* α-CF4, 1 GPa: HSE06+D3 (remark: doubtful: the pseudopotential, basis or grid may have caused an error) mean atomic volume 12.1 Å^3/atom; vs experimental value: CF4 (C2/c) at ambient pressure: volume 13.28 Å³/atom (diffraction)
* BeSeTeZn in P1: r²SCAN average electronic part of the relative permittivity 6.737, long-wavelength index of refraction (isotropic average) 2.596
* As2AuBa2Li in P-6m2: GGA-PBEsol mean atomic volume 26.3 Å^3/atom
* Zn3PdAg in C2/c, at 7.5 GPa: HSE mean atomic volume 14.2 Å^3/atom
* PtRh3 in I4/mmm: WC mean atomic volume 14.0 Å^3/atom
* GeZn in C2/m: HSE density of states within about 0.2 eV of the Fermi energy 0.177 states/eV per atom, average band velocity magnitude at EF 9.377 10⁵ m/s
* Pt2Mo-type VNi2 in Immm, -0.8% biaxial strain in the (001) plane: GGA-PBEsol mean atomic volume 10.9 Å^3/atom; vs experimental value: unstrained VNi2 (Immm): volume 11.57 Å³/atom (diffraction)
* CdMg2S2Se4Zn3 in P1: HSE minimum optical phonon frequency ω_min at the Γ point (imaginary modes negative) 54.00 cm^-1
* CsInW2O8 in P-3m1: PBE0 calculated minimum direct band gap 7.145 eV
* FeLa2O6Zn in R-3: mBEEF net spin moment 0.20 μB per atom
* AgGaZn5 in P4/mmm: N12 (remark: doubtful) density of states within about 0.2 eV of the Fermi energy 0.308 states/eV per atom
* AsAuO4 in I-4: LDA calculated minimum direct band gap 2.278 eV